Ti3NbCo8 (R3m) was studied in SevenNet-l3i5 (machine-learned potential), where its min. optical phonon freq. at Γ (imag. as negative) equals 49.03 cm^-1. Within PBE, Be (P63/mmc) ((0001)-plane biaxial strain: +1.6%, cell clamped out of plane) (remark: doubtful) is found to have a min. optical phonon freq. at Γ (imag. as negative) of 489.1 cm^-1. Na3VO4 (I-42m) was studied in r2SCAN, where its min. optical phonon freq. at Γ (imag. as negative) equals 136.5 cm^-1, its mean high-frequency relative permittivity equals 2.564, its static refractive index n(0) averaged over directions equals 1.601 and its birefringence n_∥ − n_⊥ relative to the optic axis equals -0.001. hcp Al (P63/mmc) was studied in r2SCAN, where its min. optical phonon freq. at Γ (imag. as negative) equals 160.1 cm^-1. Co3O4 (Fd-3m) (+4.5% biaxial strain in the (001) plane) was studied in CHGNet 0.3.0 (machine-learned potential), where its min. optical phonon freq. at Γ (imag. as negative) equals 100.6 cm^-1. cubic CaF2 (+0.75% strain applied along the [110] axis) was studied in PBE+D3(BJ), where its min. optical phonon freq. at Γ (imag. as negative) equals 239.2 cm^-1. Ga3NPAs (P3m1) was studied in PET-MAD-S 1.6 (machine-learned potential), where its min. optical phonon freq. at Γ (imag. as negative) equals 67.55 cm^-1. Within PET-OMat-S (machine-learned potential), FePtPdNi (P2/m) is found to have a min. optical phonon freq. at Γ (imag. as negative) of 48.90 cm^-1. W5Ta (Cmmm) was studied in MACE-MPA-0 (machine-learned potential), where its min. optical phonon freq. at Γ (imag. as negative) equals 63.46 cm^-1. Within SevenNet-0 (machine-learned potential), MgHgSeTe (R3m) is found to have a min. optical phonon freq. at Γ (imag. as negative) of 41.59 cm^-1. B2NAs (P-4m2) (+1% biaxial strain in the (110) plane) was studied in r2SCAN, where its min. optical phonon freq. at Γ (imag. as negative) equals 320.2 cm^-1. Sc2ZnSi (P4/mmm) was studied in PBEsol, where its min. optical phonon freq. at Γ (imag. as negative) equals 140.6 cm^-1. Ga3PAs2 (I-4m2) was studied in PBE, where its min. optical phonon freq. at Γ (imag. as negative) equals 72.90 cm^-1. CuPbAlAs2 (Pmmm) was studied in SevenNet-l3i5 (machine-learned potential), where its min. optical phonon freq. at Γ (imag. as negative) equals -51.67 cm^-1. Ga2AlBSb4 (R3m) was studied in PET-OMat-S (machine-learned potential), where its min. optical phonon freq. at Γ (imag. as negative) equals 38.87 cm^-1. Pt6SnSi2 (P-62m) was studied in PET-OMAD-S (machine-learned potential), where its min. optical phonon freq. at Γ (imag. as negative) equals -90.63 cm^-1. 4H-SiC (P63mc) was studied in LDA, where its min. optical phonon freq. at Γ (imag. as negative) equals 191.1 cm^-1 and its mean high-frequency relative permittivity equals 7.073. As measured, it has an electronic permittivity of 6.56 (4-layer polytype, in the basal plane, long-wavelength limit of Cauchy fit to measured indices). Within MACE-MPA-0 (machine-learned potential), ScTaNO (P-6m2) is found to have a min. optical phonon freq. at Γ (imag. as negative) of 79.67 cm^-1. Sn2GeSi (P-4m2) ((001) in-plane biaxial strain of -1.5%) was studied in PET-OMat-S (machine-learned potential), where its min. optical phonon freq. at Γ (imag. as negative) equals 53.16 cm^-1. Within PBEsol, Ga3AlN4 (P3m1) is found to have a min. optical phonon freq. at Γ (imag. as negative) of 107.2 cm^-1. Within PBEsol, GaAlN2 (P4/mmm) ((001) in-plane biaxial strain of +1.6%) is found to have a min. optical phonon freq. at Γ (imag. as negative) of 204.5 cm^-1, a mean high-frequency relative permittivity of 6.644 and a static refractive index n(0) averaged over directions of 2.578. When Al0.5Ga0.5N (alloy, P63mc) is measured, the electronic permittivity is 4.4 (film, in the basal plane, infrared ellipsometry). Within MACE-MPA-0 (machine-learned potential), MgSc2Si2O8 (P-3c1) is found to have a min. optical phonon freq. at Γ (imag. as negative) of 48.62 cm^-1. Within PET-MAD-S 1.6 (machine-learned potential), AgCu2In (P3m1) is found to have a min. optical phonon freq. at Γ (imag. as negative) of 12.64 cm^-1. Within r2SCAN, hcp Tl ((0001) in-plane biaxial strain of -0.5%) (remark: doubtful: the k-mesh, or the interpolation on it, may be too coarse) is found to have a min. optical phonon freq. at Γ (imag. as negative) of 30.41 cm^-1. BaSrTi2O6 (Fm-3m) (+3% uniaxial strain along [111], other dimensions held) was studied in CHGNet 0.3.0 (machine-learned potential), where its min. optical phonon freq. at Γ (imag. as negative) equals -230.4 cm^-1. Within PBEsol, a 2D sheet of VS2 is found to have a min. optical phonon freq. at Γ (imag. as negative) of 207.3 cm^-1. Within r2SCAN, Sn3Si2GeS12 (P2) (external pressure of 2.5 GPa) is found to have a min. optical phonon freq. at Γ (imag. as negative) of 28.68 cm^-1, a mean high-frequency relative permittivity of 6.309 and a static refractive index n(0) averaged over directions of 2.512. Within optB88-vdW, CdHgSSe (P3m1) ((0001) in-plane biaxial strain of -3%) is found to have a min. optical phonon freq. at Γ (imag. as negative) of 22.43 cm^-1. L12 ScPt3 (Pm-3m) was studied in PBEsol, where its min. optical phonon freq. at Γ (imag. as negative) equals 126.8 cm^-1. Ga2TeSe (P-6m2) ((0001) in-plane biaxial strain of -1.2%) was studied in PBE+D3(BJ), where its min. optical phonon freq. at Γ (imag. as negative) equals 18.77 cm^-1. hcp Ni (P63/mmc) was studied in WC, where its min. optical phonon freq. at Γ (imag. as negative) equals 165.4 cm^-1. Within PBEsol, perite PbBiO2Cl is found to have a min. optical phonon freq. at Γ (imag. as negative) of 69.26 cm^-1, a mean high-frequency relative permittivity of 5.968 and a static refractive index n(0) averaged over directions of 2.443.